Computed values

intermetallic CrCoPt2 (P4/mmm) by HSE06 hybrid DFT (remark: doubtful: the cell isn't fully relaxed) → atomic volume 14 Å3/atom; vs experiment: volume = 13.66 Å³/atom (diffraction)
Nb2CoNi3Si4 (niobium cobalt nickel silicide) (C222) by r2SCAN meta-GGA → atomic volume 13 Å3/atom
NaScBi2O6 (sodium scandium bismuth oxide) (R3), (0001) in-plane biaxial strain of +3% by MACE-MPA-0 (machine-learned potential) → atomic volume 15 Å3/atom
NaGaAs (C2/m), -3% biaxial strain in the (001) plane by r2SCAN meta-GGA → atomic volume 22 Å3/atom